Q: What does PBEsol give for TiMoN2 (P-6m2)?
A: The C13 is 146.0 GPa, the C33 is 763.2 GPa, the C44 is 222.2 GPa, the ν_VRH is 0.221, the aggregate compressional wave velocity V_P is 9.269 km s⁻¹ and the transverse sound velocity v_t of the polycrystalline aggregate is 5.550 km s⁻¹.

Task: estimate the PBE result for a substitutional iron impurity at the titanium site (FeTi) in SrTiO₃ (Pm) (1-in-6 replacement).
Answer: substitution energy 6.32 eV

Q: What does r2SCAN+rVV10 give for the (010) surface of SnSi5 (Imm2) (5.9 Å film, hydrogen-capped)?
A: The calculated E_gap is 1.32 eV.

Q: What does rVV10 give for WS₂ (P6₃/mmc)?
A: The harmonic average of the effective mass of holes over crystal directions is 0.669 m₀.
As measured, WS2 (single layer, P63/mmc) has a hole mass of 0.39 m_e (monolayer, film, 300 K, parabolic fit of ARPES bands).

Task: estimate the r²SCAN result for a neutral tantalum vacancy (VTa) in B-Ta₂O₅ (C2/c) (28-site supercell).
Answer: avg. 1NN radial relaxation around the defect (+ outward, − inward) -0.252 angstrom and largest atomic shift in the host crystal 1.734 angstrom

Q: What does SevenNet-0 (machine-learned potential) give for the (110) face of B2 NiMn (film thickness 10.1 Å)?
A: The surface energy γ is 1.48 J/m2.

Task: estimate the LDA result for the (100) face of Cr₂AsSb (Pmn2₁) (film thickness 5.5 Å).
Answer: net magnetization 1.48 μB per atom

Task: estimate the PET-OMat-S (machine-learned potential) result for a substitutional tellurium impurity at the arsenic site (TeAs) in Al₂SbAs (P4̄m2) (1-in-8 replacement).
Answer: substitution energy 0.36 eV

Task: estimate the MACE-MPA-0 (machine-learned potential) result for CoNiGeSi (P2₁).
Answer: average volume per atom 11.7 Å^3/atom

Task: estimate the rev-vdW-DF2 result for PtSeTe (P3m1).
Answer: length of lattice vector a 3.943 angstrom, c 5.033 angstrom, crystal density 9.845 g/cm³, avg. NN distance r_NN 2.626 angstrom and average interlayer spacing 5.032 angstrom

Task: estimate the PBE result for Mg2SiGeO6 (Cm).
Answer: formation energy from the elements -2.30 eV per atom

Task: estimate the PET-OMat-S (machine-learned potential) result for a substitutional calcium impurity at the barium site (CaBa) in BaSrPt₂As₂ (P3̄m1) (1-in-4 replacement).
Answer: substitution energy 0.18 eV